Computed values

With DFT-PBEsol, we obtain for Ge3Si5 (space group Amm2) (remark: without LO-TO splitting) a maximum zone-center phonon frequency (no LO-TO splitting) of 483 cm^-1.
With HSE06@PBE, we obtain for tetragonal SrC2 (space group I4/mmm) (+3% uniaxial strain along [001]) a calculated E_g (direct) of 3.709 eV.
With DFT-PBE, we obtain for ordered AlP₀.₂₅As₀.₇₅ (space group Amm2, orthorhombic) a volume of 22.8 Å³ per atom.
Calculations on the sodium barium fluoride NaBaF₃ (space group Pm3̄m, cubic) with DFT-r2SCAN yield a calculated band gap of 6.79 eV.
Calculations on B1 InP with rVV10 yield a ΔE_f of 0.01 eV per atom. Experimentally, InP (F-43m) has a formation enthalpy of -75 kJ/mol, or -0.39 eV/atom (298 K, thermochemical tables).
With DFT-PBEsol, we obtain for the indium gallium aluminum selenide In₂GaAlSe₆ (space group P6̄m2, hexagonal) (remark: without LO-TO splitting) a maximum zone-center phonon frequency (no LO-TO splitting) of 353 cm^-1.
Calculations on a freestanding sheet of SnPbSSe (both in-plane lattice constants changed by +0.75%) with HSE06@PBE (remark: doubtful) yield a CBM depth below vacuum of 3.22 eV.
With DFT (LDA), we obtain for YAlO3 (space group Imma) a bulk modulus B_0 of 210 GPa. Experimentally, YAlO3 (Pnma) has a bulk modulus of 192 GPa (isothermal equation of state from diffraction to 8.8 GPa).
With DFT-PBEsol, we obtain for the calcium titanium platinum oxide Ca₂TiPtO₆ (space group C2/m, monoclinic) a volume of 11.1 Å³ per atom.
Calculations on In₃Al₂BN₆ (space group P31m, trigonal) ([0001] axis strained uniaxially by +0.5%) with DFT-PBE yield a ΔE vs. the undeformed cell of 0.283 meV/atom and a uniaxial stress (tension positive) of 1.593 GPa.
Calculations on the cesium bismuth selenide Cs₃Bi₇Se₁₂ (space group Cm, monoclinic) ([100] axis strained uniaxially by +1%) with DFT-PBE yield a harmonic mean of the directional hole effective masses of 0.300 m0.
Calculations on bütschliite K₂CaC₂O₆ ([11̄00] axis strained uniaxially by +4.5%) with vdW-DF-cx yield a calculated E_g (direct) of 4.481 eV.
Calculations on the calcium bismuth niobium oxide Ca₂BiNbO₆ (space group Pmm2, orthorhombic) with PBE0@PBE yield a calculated band gap of 3.31 eV.
Calculations on Sn₄S₃Se₂Te₃ (space group Pm, monoclinic) ([010] axis strained uniaxially by -3.6%) with vdW-DF2 (remark: doubtful: it includes the strain energy of another functional's geometry) yield a ΔE vs. the undeformed cell of 25.38 meV/atom.
Calculations on the europium rhodium boride EuRh₄B (space group P6/mmm, hexagonal) with PBE+U yield a ΔE_f of -0.32 eV per atom.
With HSE06@PBE, we obtain for the magnesium cadmium zinc oxide MgCd₂Zn₃O₆ (space group Cm, monoclinic) (biaxially strained by +3.6% in the (100) plane) a calculated E_g (direct) of 2.025 eV.
Calculations on a sheet of Ge4Te3S (+0.8% biaxial strain in its plane) with DFT-PBE yield a ΔE vs. the undeformed cell of 0.640 meV/atom and an average in-plane stress σ_2D (+ tensile, − compressive) of 0.370 N/m.
With DFT-HSE06, we obtain for the strontium zirconium titanium oxide Sr₂ZrTiO₆ (space group P4/mmm, tetragonal) a calculated E_g (direct) of 4.043 eV.
Calculations on PbZrO3 (space group Pm-3m) (on the lattice of PbTiO3) with SCAN yield a harmonic mean of the directional hole effective masses of 0.393 m0.
Calculations on the gadolinium tungsten molybdenum phosphide Gd₉W₃MoP (space group P6₃/mmc, hexagonal) with PBE+U yield a volume of 25.7 Å³ per atom.
With DFT-PBEsol, we obtain for intermetallic Pd₂ZnBi (space group Fm3̄m, cubic) a second-order elastic constant C44 of 9.83 GPa, a ν_VRH of 0.459, a polycrystalline longitudinal sound velocity of 3.458 km s⁻¹, a transverse sound velocity v_t of the polycrystalline aggregate of 0.954 km s⁻¹ and a θ_D from elastic constants of 125.5 K.
Calculations on HfZrPt6B (space group P4mm) with DFT-PBEsol yield a calculated band gap of 0.00 eV.
Calculations on AgTlTeO3 (space group Iba2) (+2.25% shear strain between [100] and [010]) with rev-vdW-DF2 yield a mean distance to the closest neighbouring atom of 2.086 Å, a shortest Te nearest-neighbour distance of 1.906 Å and a maximum first-shell Te–neighbour separation r_max of 1.915 Å.
With DFT-PBEsol, we obtain for In₂GaAlS₅O (space group Cm, monoclinic) (uniaxially strained by -3.6% along [010], zero transverse strain) a calculated band gap of 0.49 eV.
With DFT-r2SCAN, we obtain for intermetallic MnBi (space group P6₃/mmc, hexagonal) (biaxially strained by +1.2% in the (0001) plane) a magnetic moment per atom of 1.83 Bohr magnetons per atom. Measurements on unstrained MnBi (low-temperature phase (LTP), P63/mmc) find a saturation moment per atom of 1.9 μB (low temperature, approximate, magnetometer).
Calculations on the zinc hafnium oxide ZnHfO₃ (space group R3c, rhombohedral) with DFT-HSE06 yield a calculated band gap of 5.16 eV.
Calculations on ordered Zr₀.₅Ti₀.₅O₂ (space group I4̄m2, tetragonal) (biaxially strained by -3% in the (001) plane) with DFT-PBEsol yield an a of 3.769 Å, a c-axis lattice parameter of 10.58 Å, a theoretical density of 4.486 g/cm3, a mean distance to the closest neighbouring atom of 1.964 Å, a shortest Ti nearest-neighbour distance of 1.934 Å and a maximum first-shell Ti–neighbour separation r_max of 1.995 Å. Experimentally, unstrained Zr0.5Ti0.5O2 (orthorhombic, Pbcn) has a density of 5.15 g/cm³ (theoretical density from unit cell).
Calculations on CuTe₂I (space group P2₁/c, monoclinic) (+2.25% [001]/[010] shear strain) with DFT-r2SCAN (remark: doubtful) yield an electron effective mass of 0.74 m0.
With DFT-r2SCAN, we obtain for Ba4HfO6 (space group R-3c) a calculated E_g (direct) of 3.547 eV.
With DFT-PBE, we obtain for cubic BaCl₂ a volume of 33.4 Å³ per atom. Measurements on it find a volume of 32.95 Å³/atom (diffraction).
With HSE06@PBE, we obtain for NaMg₂BO₃F₂ (space group R32, rhombohedral) (at 5 gigapascals) a calculated band gap of 6.12 eV.
With DFT-PBE, we obtain for ordered SnS₀.₅Se₀.₅ (space group R3̄m, rhombohedral) (remark: doubtful: it includes the strain energy of another functional's geometry) a ΔE_f of -0.41 eV per atom.